Experiment gives YPt3 (Pm-3m) a volume of 16.93 Å³/atom (diffraction). AuCu3-type YPt3 was studied in PET-MAD-S 1.6 (machine-learned potential), where its V/N equals 17.3 Å^3/atom.